According to GFN1-xTB (tight binding), wurtzite InN (space group P6_3mc, hexagonal) (-1.5% isotropic strain within the (0001) plane) (remark: without LO-TO splitting) has a highest zone-center phonon frequency of 440 cm⁻¹. Measurements on InN (F-43m) find a highest zone-centre phonon of 457 cm⁻¹ (film, Raman scattering).
According to DFT-LDA, a two-dimensional (2D) nanosheet of InScSTe2 (biaxially strained in plane by -1%) (remark: without LO-TO splitting) has a highest zone-center phonon frequency of 290 cm⁻¹.
According to PBE+SOC, cubic Ag2O (remark: without LO-TO splitting) has a highest zone-center phonon frequency of 522 cm⁻¹. When it is measured, the highest zone-centre phonon is 540 cm⁻¹ (powder, 300 K, far-infrared absorption).
According to PET-OMat-S (machine-learned potential), Mg3Zn3TeS2Se3 (space group P31m) (remark: without LO-TO splitting) has a highest zone-center phonon frequency of 350 cm⁻¹.
At the GGA-PBEsol level, Cd4HgTe5 (space group R3m, rhombohedral) (remark: without LO-TO splitting) shows a highest zone-center phonon frequency of 161 cm⁻¹.
According to PET-MAD-S 1.6+D3(BJ) (machine-learned potential), MgZnO2 (space group P-4m2, tetragonal) (+1.2% isotropic strain within the (100) plane) (remark: without LO-TO splitting) has a highest zone-center phonon frequency of 541 cm⁻¹.
According to PET-MAD-S 1.6 (machine-learned potential), LaBi2 (space group Cmce, orthorhombic) (remark: without LO-TO splitting) has a highest zone-center phonon frequency of 111 cm⁻¹.
According to PET-OMat-S (machine-learned potential), Ta3GeS4O (space group P-6m2, hexagonal) (remark: without LO-TO splitting) has a highest zone-center phonon frequency of 653 cm⁻¹.
At the PET-OMat-S (machine-learned potential) level, D022 TiAl3 (space group I4/mmm, tetragonal) (-1.6% strain applied along the [110] axis) (remark: without LO-TO splitting) shows a highest zone-center phonon frequency of 365 cm⁻¹.
According to Stillinger-Weber (force field), Cd3ZnS4 (space group P-43m, cubic) (+1% (001) biaxial strain, out-of-plane dimension fixed) (remark: without LO-TO splitting) has a highest zone-center phonon frequency of 411 cm⁻¹.
At the GFN1-xTB (tight binding) level, rutile TiO2 (space group P42/mnm) (+0.75% biaxial strain in the (001) plane) (remark: without LO-TO splitting) shows a highest zone-center phonon frequency of 653 cm⁻¹. Experimentally, unstrained TiO2 (rutile, P42/mnm) has a highest zone-centre phonon of 826 cm⁻¹ (Raman-active B2g mode).
At the GGA-PBEsol level, ScAl5N6 (space group C2/m, monoclinic) (+1% strain applied along the [010] axis) (remark: without LO-TO splitting) shows a highest zone-center phonon frequency of 745 cm⁻¹.
According to SevenNet-l3i5 (machine-learned potential), CoIrCuAl (space group I-4m2, tetragonal) (remark: without LO-TO splitting) has a highest zone-center phonon frequency of 288 cm⁻¹.
According to GGA-PBEsol, AuAgZn2 (space group Fm-3m) (+2.4% biaxial strain in the (001) plane, other dimensions held) (remark: without LO-TO splitting) has a highest zone-center phonon frequency of 137 cm⁻¹.
According to PET-MAD-S 1.6 (machine-learned potential), SnSi5 (space group P3m1, trigonal) (remark: without LO-TO splitting) has a highest zone-center phonon frequency of 494 cm⁻¹.
According to MACE-MPA-0 (machine-learned potential), WMoCSi (space group P3m1) (remark: without LO-TO splitting) has a highest zone-center phonon frequency of 505 cm⁻¹.
At the GGA-PBE level, LaYNb2O8 (space group C2) (remark: without LO-TO splitting) shows a highest zone-center phonon frequency of 782 cm⁻¹.
At the MACE-MPA-0 (machine-learned potential) level, AuCu5I6 (space group P3m1, trigonal) (remark: without LO-TO splitting) shows a highest zone-center phonon frequency of 146 cm⁻¹.
At the r²SCAN level, Li2ThN2 (space group P-3, trigonal) (P = 3 GPa) (remark: without LO-TO splitting) shows a highest zone-center phonon frequency of 585 cm⁻¹.
According to MACE-MPA-0 (machine-learned potential), BaMoSb2 (space group I4/mmm, tetragonal) (remark: without LO-TO splitting) has a highest zone-center phonon frequency of 165 cm⁻¹.
At the MEAM (force field) level, h-TiAl2 (+2.25% strain along [001], no Poisson relaxation) (remark: without LO-TO splitting) shows a highest zone-center phonon frequency of 356 cm⁻¹.
At the MEAM (force field) level, hexagonal close-packed Ti (-0.5% isotropic strain within the (0001) plane) (remark: without LO-TO splitting) shows a highest zone-center phonon frequency of 214 cm⁻¹.
At the PET-MAD-S 1.6 (machine-learned potential) level, Ta3Ti2C5 (space group I4/mmm, tetragonal) (remark: without LO-TO splitting) shows a highest zone-center phonon frequency of 641 cm⁻¹.
According to GFN1-xTB (tight binding), Al2PAs (space group Cm, monoclinic) (remark: without LO-TO splitting) has a highest zone-center phonon frequency of 400 cm⁻¹.